crystal  symmetry  case  theory  remark  result  measured
Mo2Se3Te  R3m  -  SOGGA11  -  theoretical widest gap near the Fermi level 0.768 eV; theoretical gap between filled and empty levels 0.768 eV  Mo2Se3Te (alloy, P63/mmc): optical gap 1.42 eV (1 layer, photoluminescence peak)
orthorhombic RaSr3S4  Cmmm  Na on the Sr site (site 1 of 2), 1 of 12 replaced  SCAN+rVV10  doubtful: the moment doesn't fit the electron count, so bands are partly filled on this k-mesh  theoretical widest gap near the Fermi level 2.769 eV; theoretical gap between filled and empty levels 0.000 eV  -
MgZn6O7  R3m  neutral Mg-on-Zn antisite (site 5 of 6), 42-atom cell  r²SCAN+D3(BJ)  -  theoretical widest gap near the Fermi level 1.462 eV; theoretical gap between filled and empty levels 1.462 eV  -
RbScIn2Cl6  R3  neutral Sc-on-In antisite (site 2 of 2), 40-atom cell  MN15  -  theoretical widest gap near the Fermi level 2.852 eV; net spin moment of the cell 2 μB; largest spin moment on one atom 0.673 μB  -
trigonal ordered AlP0.5As0.5  P3m1  neutral vacant P site (site 2 of 4), 64-atom supercell  TPSSh  doubtful  theoretical widest gap near the Fermi level 0.512 eV; net spin moment of the cell 0.500 μB; largest spin moment on one atom 0.045 μB  -
Sr2InSbO6  P21/c  -  optB88-vdW  -  theoretical widest gap near the Fermi level 2.025 eV; theoretical gap between filled and empty levels 2.025 eV  band gap 4.2 eV (powder, diffuse reflectance)
cubic BeCd3Se4  P-43m  Tl on the Cd site, 1 of 12 replaced  WC  doubtful: the moment doesn't fit the electron count, so bands are partly filled on this k-mesh  theoretical widest gap near the Fermi level 0.504 eV; theoretical gap between filled and empty levels 0.000 eV  -
InS (indium monosulfide)  -  2D sheet  PBEsol+D3(BJ)  -  theoretical widest gap near the Fermi level 1.734 eV; theoretical gap between filled and empty levels 1.734 eV  -
tetragonal K2GeCl6  I4/m  neutral vacant K site, 36-atom supercell  GGA-PBEsol  -  theoretical widest gap near the Fermi level 1.813 eV; theoretical gap between filled and empty levels 0.000 eV  -
WMo2SnS8  P-6m2  neutral S vacancy (site 3 of 4), 48-atom cell  HSE06+D3(BJ)  -  theoretical widest gap near the Fermi level 0.337 eV; theoretical gap between filled and empty levels 0.337 eV  -
orthorhombic perovskite yttrium scandate  -  -  B3LYP  -  theoretical widest gap near the Fermi level 6.547 eV; theoretical gap between filled and empty levels 6.547 eV  YScO3 (phase not stated): band gap 5.8 eV (film, co-sputtered on Ge)
monoclinic indium germanate  -  C on the O site (site 2 of 3), 7.14% C-doped  HSE  -  theoretical widest gap near the Fermi level 2.084 eV; theoretical gap between filled and empty levels 2.084 eV; net spin moment of the cell 2 μB; largest spin moment on one atom 1.027 μB  undoped In2Ge2O7 (C2/m): band gap 4.43 eV
trigonal Cd6SSeTe4  P3m1  neutral Se-on-Te antisite defect (site 1 of 4), 36-atom supercell  r²SCAN  -  theoretical widest gap near the Fermi level 0.668 eV; theoretical gap between filled and empty levels 0.668 eV  -
cubic hafnium(IV) nitride  -  -  vdW-DF-cx  -  theoretical widest gap near the Fermi level 1.015 eV; theoretical gap between filled and empty levels 1.015 eV  band gap 2.05 eV (soft X-ray absorption and emission spectroscopy)
FrCdCl3  Pm-3m  -  AM05+U  -  theoretical widest gap near the Fermi level 1.638 eV; theoretical gap between filled and empty levels 1.638 eV  -
orthorhombic CsAuS  Cmcm  As on the S site, 1 of 8 replaced  TASK  doubtful  theoretical widest gap near the Fermi level 2.049 eV  -